| formula | space group | case | experiment | functional | remark | highest-frequency Γ mode without LO–TO splitting [cm⁻¹] |
|---|---|---|---|---|---|---|
| W3MoSe2Te6 | P3m1 | - | - | r2SCAN+rVV10 | without LO-TO splitting | 295 |
| Ti3Zn2Ga | P4/mmm | under biaxial strain of +1.5% in the (001) plane | - | HSE06 | without LO-TO splitting | 249 |
| Ba2HfSe4 | I4/mmm | - | - | PET-OMAD-S+D3(BJ) (machine-learned potential) | without LO-TO splitting | 260 |
| Mg2Cd3Se5 | R-3m | - | - | r2SCAN | without LO-TO splitting | 299 |
| Sc2SbBi | P6_3/mmc | - | - | SevenNet-l3i5 (machine-learned potential) | without LO-TO splitting | 199 |
| PdIn2SnBi | P3m1 | in the CuIn2SnBi lattice | - | HSE06 | doubtful: a control may not isolate what it is meant to, or may not be quite as described; without LO-TO splitting | 163 |
| TiSiC2 | P-4m2 | - | - | LDA | without LO-TO splitting | 775 |
| In3Ga | Pm-3m | - | - | PBEsol | without LO-TO splitting | 122 |
| OsRuFe2P8 | C2/m | +2% [001] uniaxial strain | - | HSE06 | without LO-TO splitting | 511 |
| Lu2Pt2Al | Immm | - | - | SevenNet-l3i5 (machine-learned potential) | without LO-TO splitting | 303 |
| Lu2BiSbO8 | C2 | - | - | PBEsol | without LO-TO splitting | 674 |
| h-boron nitride | - | [0001], [1-100] shear strain component = +3% | unstrained BN (hexagonal, AA' stacking, P63/mmc): highest zone-centre phonon 1366 cm⁻¹ (Raman spectroscopy) | GFN1-xTB (tight binding) | doubtful: the differences between the cells may be largely numerical noise or rounding; without LO-TO splitting | 1254 |
| BaPdP | P6_3/mmc | - | - | PET-OMAD-S (machine-learned potential) | without LO-TO splitting | 300 |
| LaH2Br | R-3m | - | - | HSE06+D3 | without LO-TO splitting | 1116 |
| Ga4TeS3 | P3m1 | -2.25% biaxial strain in the (0001) plane, other dimensions held | - | vdW-DF2 | without LO-TO splitting | 313 |
| CrAsSiO | P4/nmm | - | - | r2SCAN | without LO-TO splitting | 471 |
| Ag7Sn | Fm-3m | - | - | LDA | without LO-TO splitting | 179 |
| SrLa3Zn2 | P4/mmm | - | - | PET-OMAD-S (machine-learned potential) | without LO-TO splitting | 132 |
| MgTaRu2 | Fm-3m | - | - | CHGNet 0.3.0 (machine-learned potential) | without LO-TO splitting | 212 |
| ZrSc7Sb4 | I-42m | - | - | PET-OMat-S (machine-learned potential) | without LO-TO splitting | 270 |
| CdZnSe2 | P-4m2 | under biaxial strain of +2% in the (001) plane | - | PBEsol | without LO-TO splitting | 198 |
| MgCdHgS3 | P-4m2 | - | - | PET-OMAD-S (machine-learned potential) | without LO-TO splitting | 367 |
| Ti6WO12 | R-3 | - | - | PET-OMat-S (machine-learned potential) | without LO-TO splitting | 656 |
| Be3ZnSe4 | P-43m | P = 5 GPa | - | r2SCAN | without LO-TO splitting | 588 |